Computed values

## YIr6Ge3Si (space group No. 187), neutral Ir self-interstitial, supercell of 33 atoms
AM05 results
density of states N(E) averaged over approximately EF ± 0.4 eV: 0.383 states/eV per atom

## Pb4GeSe5(110) slab (space group No. 79), film thickness 13.4 Å
PBEsol results
calculated lowest direct bandgap: 0.803 eV
measured: bulk Pb4GeSe5 (alloy, Fm-3m): band gap 0.35 eV (300 K)

## Hg3SeTe2 (space group No. 156), neutral vacant Te site (site 1 of 4), supercell of 36 atoms
r2SCAN results
remark: doubtful: the cell, or its vacuum, may be too small for this result
average nearest-neighbor outward relaxation at the defect site: -0.291 Å
maximum host-atom displacement Δr_max: 2.819 Å

## Y3RuAl3Sn2(10-10) slab (space group No. 189), film thickness 18.6 Å
HSE03 results
remark: doubtful: it includes the strain energy of another functional's geometry
surface energy σ: 1.2 J/m2

## Sc4ZrTi3Co8 (space group Pm-3m)
r2SCAN results
remark: doubtful
K0: 125 GPa

## Sn2S3Se (space group C2/m), sheet, 1 layer
LDA results
calculated bandgap: 0.9 eV

## TiCo2Al2 (space group No. 139)
rev-vdW-DF2 results
density of states N(E) averaged over approximately EF ± 0.4 eV: 0.968 states/eV per atom
spin polarization around the Fermi energy: -30.33 %
maximum local spin moment: 1.232 μ_B

## Fe2Ir5Ni2 (space group C2/m)
PET-OMat-S (machine-learned potential) results
remark: not the ground state
frequency of the lowest Γ-point optical mode (negative values denote imaginary frequencies): 92.14 cm⁻¹

## MgTaN2 (space group No. 141), O substituting for N, 1 out of 16
PBEsol results
density of states N(E) averaged over approximately EF ± 0.4 eV: 0.187 states/eV per atom

## LaPd4Al (space group Cmmm), neutral La interstitial, 36-atom cell
BLYP results
density of states N(E) averaged over approximately EF ± 0.4 eV: 0.452 states/eV per atom

## CaPdGa11 (space group No. 2)
HSE06 results
density of states N(E) averaged over approximately EF ± 0.4 eV: 0.306 states/eV per atom

## Lu2ZrO5, (001) slab, approximately 11 Å thick, indexed in the ordered unit cell, with Y on the outermost Lu sites
r2SCAN results
EA: 0.9 eV

## CaAu2Zn2Ga2 (space group R-3m), Al substituting for Zn, 1 in 8
r2SCAN results
a: 4.351 Å
lattice parameter c: 24.77 Å
⟨dNN⟩ (dopant site, 11-fold coordination): 2.894 Å
relative change in mean atomic volume: 0.505 %

## Cs2Sb(110) slab (space group No. 62), film thickness 8.8 Å
HSE06 results
remark: doubtful: it includes the strain energy of another functional's geometry
surface energy σ: 0.2 J/m2

## TlMnSbI6(11-20) slab (space group No. 149), film thickness 11.3 Å
HISS results
ionization potential (IP): 6.9 eV

## ZnS (space group No. 156), Ti substituting for Zn (site 3 of 8), 1 out of 24
vdW-DF2 results
net magnetic moment of the simulation cell (spin only): 1.974 μ_B
maximum local spin moment: 1.438 μ_B

## NbMoS3Se (space group Pm)
r²SCAN+D3(BJ) results
density of states N(E) averaged over approximately EF ± 0.2 eV: 0.523 states/eV per atom

## Ti4RuFe3 (space group No. 123)
SevenNet-0 (machine-learned potential) results
Hill-averaged shear modulus GH: 31.17 GPa
polycrystalline Young's modulus (Hill): 88.34 GPa
C11: 271.1 GPa
C12: 137.1 GPa
C13: 138.6 GPa
C33: 231.3 GPa

## Hf3C2N(10-10) slab (space group No. 164), film thickness 5.6 Å
PBEsol results
surface energy σ: 4.1 J/m2

## Rb2SbF5 (space group Cmcm), Mg substituting for Sb, 1 in 4
r2SCAN results
net magnetic moment of the simulation cell (spin only): 1 μ_B
maximum local spin moment: 0.192 μ_B

## CaScTiPt2(100) slab (space group No. 119), film thickness 8.7 Å
r2SCAN results
calculated bandgap: 0.0 eV

## Mg2AuSn (space group No. 123)
HSE06 results
density of states N(E) averaged over approximately EF ± 0.4 eV: 0.287 states/eV per atom

## MgNi2In (space group No. 194)
PBEsol+DMFT results
calculated bandgap: 0.0 eV

## Tl2HgSe2(010) slab (space group No. 55), film thickness 5.7 Å
HISS results
calculated bandgap: 1.9 eV

## HfZr3Mo4Si4 (space group Pm)
PBEsol results
enthalpy of formation: -0.8 eV per atom

## V4Co3Pd3 (space group Pm)
r2SCAN results
net magnetic moment μ: 0.6 Bohr magnetons per atom

## Ti5Mo (space group No. 2)
LDA results
density of states N(E) averaged over approximately EF ± 0.2 eV: 1.283 states/eV per atom

## CuAg3Cd2Si2S4Te4 (space group No. 5)
M08-SO results
calculated bandgap: 2.7 eV

## Sc6RuCo(100) slab (space group No. 139), film thickness 11.1 Å
HSE06 results
remark: doubtful: it includes the strain energy of another functional's geometry
surface energy σ: 1.4 J/m2

## tiemannite (HgSe), S substituting for Se, 1 out of 27
PET-OMAD-S (machine-learned potential) results
substitutional energy: 0.1 eV

## HfIrGe (space group P63mc), (11-20) surface, 10.6 Å film
optB88-vdW results
remark: doubtful: it includes the strain energy of another functional's geometry
surface energy σ: 1.5 J/m2

## SnSb3(10-11) slab (space group No. 166), film thickness 12.3 Å
HISS+SOC results
remark: doubtful: it includes the strain energy of another functional's geometry
surface energy σ: 0.3 J/m2